First-principles data

compound; space group; system; functional; remark; result; measured
cadmium manganese chloride (CdMnCl₄); -; isolated sheet, +2% in-plane uniaxial strain perpendicular to the shortest lattice vector; DFT-PBEsol; -; "largest local spin magnetic moment μ_spin 4.327 μ_B; energy difference ΔE with respect to the unstrained lattice 1.078 meV per atom; σ_2D (uniaxial, tensile positive) 0.575 N/m"; -
CSi7; Pm; -; DFT-r2SCAN; -; mean atomic volume 17.3 A^3/atom; -
Ir2CoSn7; I4/mmm; -; DFT-PBE; -; ΔE_f -0.17 eV/atom; -
cesium lead selenide (Cs₂PbSe₃); #12; pressurized to 3 GPa; CHGNet 0.3.0 (machine-learned potential); -; mean atomic volume 33.1 A^3/atom; -
PtS₇SeSn₃; #160; -; DFT-PBE; doubtful: it includes the strain energy of another functional's geometry; ΔE_f -0.37 eV/atom; -
zirconium tin selenide (ZrSnSe₄); -; isolated sheet, +1.2% in-plane uniaxial strain perpendicular to the shortest lattice vector; DFT-PBEsol; -; "a-axis lattice constant 3.699 angstrom; cell parameter along the b axis 6.778 angstrom; mean nearest-neighbour (NN) spacing 2.684 angstrom; thickness between the outermost atoms 3.184 angstrom; min. Se–1NN distance 2.674 angstrom; maximum distance from Se to its first-shell neighbors 2.794 angstrom"; -
CN₂V₂W; #38; (001) plane strained biaxially by +4.5%; DFT-PBEsol; -; "maximum distance from V to its first-shell neighbors 2.184 angstrom; out-of-plane strain normal to (001) -2.066 %"; -
GeO₈SnTi₂; #35; lattice fixed to that of Hf₂SnGeO₈; DFT-PBEsol; -; "mean nearest-neighbour (NN) spacing 1.975 angstrom; mean bond length between the Ti site and its 6 nearest neighbours 2.019 angstrom"; -
tetragonal O₃PbTi; #99; ε_[110] = +0.8%, uniaxial; DFT-PBEsol; doubtful; electron band mass 0.80 m0; -
strontium mercury telluride (SrHgTe₂); #166; -; DFT-PBE; without LO-TO splitting; top zone-centre optical mode 111 1/cm; -
SrIrCd4; Pmma; -; DFT-PBEsol; -; electronic DOS in a window of about ±0.4 eV centered on the Fermi energy 0.442 states/eV per atom; -
zinc tin oxide (ZnSn₃O₄); #99; -; rev-vdW-DF2; -; computed band-gap energy 1.22 eV; -
iron platinum boride (FePt₃B₄); #6; lattice fixed to that of FeNi₃B₄; DFT-PBEsol; -; "mean nearest-neighbour (NN) spacing 1.900 angstrom; mean bond length between the Pt site and its 7 nearest neighbours 2.170 angstrom"; -
manganese sulfide (MnS); #36; ε_[100] = +0.75%, uniaxial; DFT-PBEsol; -; "a-axis lattice constant 3.848 angstrom; cell parameter along the b axis 6.384 angstrom; c 6.326 angstrom; calculated density 3.718 g/cm3; mean nearest-neighbour (NN) spacing 2.318 angstrom; min. S–1NN distance 2.318 angstrom"; unstrained MnS (Fm-3m): density 3990 kg/m³, or 3.99 g/cm³ (298 K)
gallium aluminum nitride (Ga₂AlN₃); #156; under biaxial strain of +1.5% in the (0001) plane, other dimensions fixed; HSE06@PBE; -; computed band-gap energy 3.26 eV; Ga2AlN3 (alloy, P63mc): band gap 4.09 eV (film, photoluminescence peak)
ordered ZnTe₀.₇₅Se₀.₂₅; #215; -; r²SCAN+D3(BJ); -; m_h* (harmonic average over directions) 0.240 m0; -
ordered AlP₀.₅As₀.₅; #160; -; SCAN; -; m_h* (harmonic average over directions) 0.296 m0; -
magnesium zinc iron oxide (MgZn₃Fe₈O₁₆); #115; -; PBE+U; -; mean atomic volume 11.1 A^3/atom; -
Cd₄HgSSe₄; #160; -; DFT-PBE; -; computed band-gap energy 0.25 eV; -
niobium molybdenum tungsten selenide (NbMo₂WSe₈); #25; (010) plane strained biaxially by +1.5%; rVV10; -; "electronic DOS in a window of about ±0.4 eV centered on the Fermi energy 0.363 states/eV per atom; energy difference ΔE with respect to the unstrained lattice 5.686 meV per atom; mean in-plane stress σ_∥ (positive = tensile) 2.698 GPa"; -
3R-MoS₂; #160; (0001) plane strained biaxially by -3%; GW (G0W0 from PBE); -; computed band-gap energy 1.33 eV; -
3R-MoSSe; #160; ε_[112̄0] = -1%, uniaxial; PBE+D3(BJ); -; "m_h* (harmonic average over directions) 0.790 m0; energy difference ΔE with respect to the unstrained lattice 1.212 meV per atom; applied uniaxial stress (σ > 0 for tension) -2.017 GPa"; -
Al₂As₅B₃; #160; -; MACE-MPA-0 (machine-learned potential); -; "Hill shear modulus 34.60 GPa; E_VRH 90.03 GPa"; -
CoCu intermetallic; #221; -; DFT-PBE; -; mean atomic volume 11.5 A^3/atom; -
CsF₆KSi; #216; ε_[110] = -0.75%, uniaxial; DFT-PBEsol; -; "energy difference ΔE with respect to the unstrained lattice 0.119 meV per atom; applied uniaxial stress (σ > 0 for tension) -0.137 GPa"; -
SbB5P6; Cm; -; GFN1-xTB (tight binding); -; electronic DOS in a window of about ±0.4 eV centered on the Fermi energy 0.121 states/eV per atom; -
MoS₃TeW; #156; (0001) plane strained biaxially by -1.5%; GW (G0W0 from LDA); -; computed band-gap energy 1.01 eV; -
NNaO₂; #44; +1.5% shear deformation between [001] and [100]; GW (G0W0 from PBE); -; computed band-gap energy 6.55 eV; unstrained NNaO2 (Imm2): optical gap 3.14 eV (293 K)
Ge₇Si₄Sn; #156; (0001) plane strained biaxially by +1%; BLYP; -; "energy difference ΔE with respect to the unstrained lattice 2.120 meV per atom; mean in-plane stress σ_∥ (positive = tensile) 1.325 GPa"; -
La2GeBr2; -; sheet, +2.4% biaxial strain in its plane; DFT (LDA); -; VBM depth below vacuum 4.83 eV; -
CaGeHLiO₄; #4; lattice fixed to that of LiCaHSiO₄; DFT-PBEsol; -; computed smallest valence-to-conduction band gap at the same k-point 4.367 eV; -
WMoS4; P-6m2; -; HSEsol; -; computed smallest valence-to-conduction band gap at the same k-point 2.079 eV; Mo0.5W0.5S2 (alloy, 2H, P63/mmc): smallest direct gap 1.94 eV (80 K, reflectance spectroscopy)